Simulation summary

Calculations on rock-salt ZnO (biaxially strained by -1% in the (001) plane) with LDA yield a V/N of 9 Å^3/atom. In the lab, unstrained ZnO (P63mc) shows a volume of 11.90 Å³/atom (293 K, diffraction).
With PBE, we obtain for cubic TaC (+3% [001] uniaxial strain) a V/N of 11 Å^3/atom. In experiments on unstrained TaC (Fm-3m), the volume is 11.04 Å³/atom (diffraction).
With SevenNet-0+D3(BJ) (machine-learned potential), we obtain for ordered WS₀.₅Se₁.₅ (P-3m1) (ordered P-3m1 structure with 5% unlike-atom pairs) a V/N of 20 Å^3/atom.
Calculations on PtNi₃Si₄ (R3) (biaxially strained by -4.5% in the (0001) plane) with PET-OMAD-S (machine-learned potential) yield a V/N of 12 Å^3/atom.
With PBE, we obtain for MgCo₆Ga₆ (P6/mmm) a V/N of 13 Å^3/atom.
With AM05, we obtain for LiNbO3-type MgSnO₃ (P = 5 GPa) a V/N of 11 Å^3/atom.
Calculations on SnO₂ (P4₂/nmc) with AM05 yield a V/N of 12 Å^3/atom. In experiments on SnO2 (P42/mnm), the volume is 11.91 Å³/atom (diffraction).
With PBE, we obtain for TiPt₂CoSi₄ (Pm) (-0.75% [010] uniaxial strain) a V/N of 15 Å^3/atom.
With rigid-ion Morse (force field), we obtain for GeSi₂O₆ (C222) (biaxially strained by -2% in the (100) plane) a V/N of 15 Å^3/atom.
Calculations on Cd₃MnTe₄ (Pmm2) (biaxially strained by +3% in the (001) plane) with PBEsol yield a V/N of 33 Å^3/atom.
With r2SCAN, we obtain for InN a V/N of 16 Å^3/atom. Measurements on InN (P63mc) find a volume of 15.39 Å³/atom (diffraction).
With PW91, we obtain for Ag₂InGaTe₄ (Ama2) a V/N of 34 Å^3/atom.
Calculations on Ir3Ru2PtSi3 (Amm2) with PBEsol yield a V/N of 14 Å^3/atom.
Calculations on Ba₂ZrSnO₆ (Fm-3m) (P = 8 GPa) with rigid-ion Morse (force field) yield a V/N of 14 Å^3/atom.
With PBEsol, we obtain for wurtzite ZnS (-2% [11-20] uniaxial strain) a V/N of 19 Å^3/atom. When unstrained ZnS (P63mc) is measured, the volume is 19.81 Å³/atom (diffraction).
With PBE+D3(BJ), we obtain for Hf₂ZrSe₃Te₃ (Cm) (-2% [010] uniaxial strain) a V/N of 26 Å^3/atom.
Calculations on CoAgAl₆ (P-6m2) with EAM (force field) yield a V/N of 18 Å^3/atom.
Calculations on Hf₅ZrN₆ (P2/m) with r2SCAN yield a V/N of 12 Å^3/atom.
Calculations on ordered Cd₀.₇₅Zn₀.₂₅S (Pm) with PET-MAD-S 1.6 (machine-learned potential) yield a V/N of 24 Å^3/atom.
With r2SCAN, we obtain for galena (PbS) (Fm-3m) (P = 3 GPa) a V/N of 25 Å^3/atom. Experimentally, PbS (Fm-3m) at ambient pressure has a volume of 25.98 Å³/atom (200 K, diffraction).
Calculations on BeZnSeTe (P3m1) with PBE yield a V/N of 23 Å^3/atom.
With r2SCAN, we obtain for Ti₃Al (P6₃/mmc) (+0.5% [0001] uniaxial strain) a V/N of 17 Å^3/atom. When unstrained Ti3Al (P63/mmc) is measured, the volume is 16.72 Å³/atom (300 K, diffraction).
Calculations on Y2ZnO4 (R3m) with PET-OMat-S (machine-learned potential) yield a V/N of 15 Å^3/atom.
With PBE+U, we obtain for EuCoGe (Pnma) a V/N of 19 Å^3/atom.